Computed values

Zr2PbSiO8 (I-4m2) / DFT-PBE / theoretical band gap 2.23 eV
InGaAlAs3 (P3m1, trigonal), at the lattice parameters of InGaAlSb3 / DFT-PBEsol (remark: doubtful) / shear modulus (Hill average) 24.05 GPa / Young's modulus (Hill average) 49.62 GPa / elastic constant C11 50.10 GPa / elastic constant C12 3.98 GPa / elastic constant C13 -1.38 GPa / elastic constant C33 56.16 GPa
antifluorite Na2S, (001) in-plane biaxial strain of -0.5% / DFT-PBE / energy relative to the unstrained cell 0.394 meV/atom / mean in-plane stress, positive in tension -0.308 GPa
ordered Ge0.2Si0.8C (I-4, tetragonal) / GLLB-SC / hole mass (harmonic mean over directions) 0.496 m_e
diamond cubic Si (Fd-3m, cubic) / DFT (r2SCAN) / theoretical smallest direct gap 2.756 eV; vs experimental value: smallest direct gap = 3.43 eV (0 K, at zone centre)
ordered CrCl1.5I1.5 (Amm2, orthorhombic) / HSE03 / largest spin moment on one atom 3.153 μB
GeZn3O4 (P3m1, trigonal) / DFT-PBE / theoretical band gap 0.64 eV
monoclinic HfO2 (P21/c) / DFT-PBE / energy of formation -3.46 eV/atom; vs experimental value: formation enthalpy = -1145 kJ/mol (298 K, Barin thermochemical tables)
cuprite (Cu2O) / DFT-PBE / hole mass (harmonic mean over directions) 0.441 m_e; vs experimental value: hole mass = 0.58 m_e (cuprite)
ordered ZnS0.25Se0.5Te0.25 (Pmm2, orthorhombic), -2% uniaxial strain parallel to [100] / vdW-DF-cx / volume 23.0 Å³/atom
ScTiN2 (P-3m1, trigonal) / AM05 (remark: doubtful: it includes the strain energy of another functional's geometry) / energy relative to the P3m1 order 12.38 meV/atom
Ge2Ga2Te5 (Cm, monoclinic) / DFT-PBE / density 5.899 g/cm³ / mean distance to the nearest neighbour 2.741 Å / lattice constant a 13.23 Å / lattice constant b 5.922 Å / lattice constant c 9.101 Å / β of the conventional cell 133.2 °
BaSrTi2O6 (P4/mmm), +1% uniaxial strain along [001] / r²SCAN+D3(BJ) / theoretical band gap 2.20 eV; vs experimental value: BaSrTi2O6 (alloy, Pm-3m): band gap = 3.46 eV (film, optical absorption edge)
ZrSiO4 (Cmmm), on the lattice of TiSiO4 / DFT-PBE / lowest optical phonon at the zone centre (negative if imaginary) -89.67 cm⁻¹
WS2 (P63/mmc, hexagonal), (0001) in-plane biaxial strain of +2% / PBE+D3(BJ) / strain normal to the (0001) plane -0.627 %
Cu2InAlO4 (P-3m1) / SevenNet-0+D3(BJ) (machine-learned potential) / energy of formation -1.55 eV/atom
zinc-blende CuI, under 8 GPa pressure / hybrid DFT (HSE06) / theoretical smallest direct gap 3.019 eV; vs experimental value: CuI (zincblende, F-43m) at ambient pressure: band gap = 3.1 eV
Sc2GaAlO6 (R3) / DFT (r2SCAN) / hole mass (harmonic mean over directions) 1.613 m_e
MgZnGe2O4 (Pm), Pm order with 58% unlike pairs / DFT-PBE (remark: doubtful: it includes the strain energy of another functional's geometry) / energy relative to the Pm order with 50% unlike pairs -55.44 meV/atom
TiVSi4 (Amm2), +2.4% biaxial strain in the (010) plane / DFT-PBEsol / volume 13.7 Å³/atom
h-BN, -0.8% uniaxial strain parallel to [0001] / DFT (LDA) / volume 8.6 Å³/atom; vs experimental value: unstrained BN (P63/mmc): volume = 9.04 Å³/atom (diffraction)
Cu2SnS3 (Cc, monoclinic), (100) in-plane biaxial strain of -0.8% / DFT-PBEsol / longest distance from Sn to its first shell of neighbours 2.509 Å / strain normal to the (100) plane 0.631 %
Li6CoCl8 Suzuki phase / DFT-PBEsol / net moment 0.20 μB/atom
cubic AlAs, -1.5% uniaxial strain parallel to [111] / MACE-MPA-0 (machine-learned potential) / lowest optical phonon at the zone centre (negative if imaginary) 331.9 cm⁻¹
Fe2CoNi (P4/mmm, tetragonal), (001) in-plane biaxial strain of +2% / DFT-PBEsol (remark: doubtful) / energy relative to the unstrained cell 4.940 meV/atom
W2Se3Te (P3m1), +1.2% uniaxial strain along [1-100] / rev-vdW-DF2 / volume 21.9 Å³/atom
WCrS2Se2 (P3m1) / PBE+D3(BJ) (remark: without LO-TO splitting) / top optical phonon 457 cm-1
MoSnS4, sheet / DFT (r2SCAN) / density of states within about 0.2 eV of the Fermi level 0.376 states/eV per atom
TiNb2Si6 (C222) / DFT (LDA) / volume 14.0 Å³/atom
Ba2TiSnO6 (P4/mmm), -2.25% biaxial strain in the (001) plane, other dimensions held / rigid-ion Morse (force field) / energy relative to the unstrained cell 16.74 meV/atom / mean in-plane stress, positive in tension -9.470 GPa
HfGeSi (Fdd2, orthorhombic) / DFT (LDA) (remark: doubtful: it includes the strain energy of another functional's geometry) / energy of formation -0.54 eV/atom
PbZrO3 (Amm2, orthorhombic), -2.4% uniaxial strain parallel to [100] / DFT (r2SCAN) / mean electron mass 0.36 m_e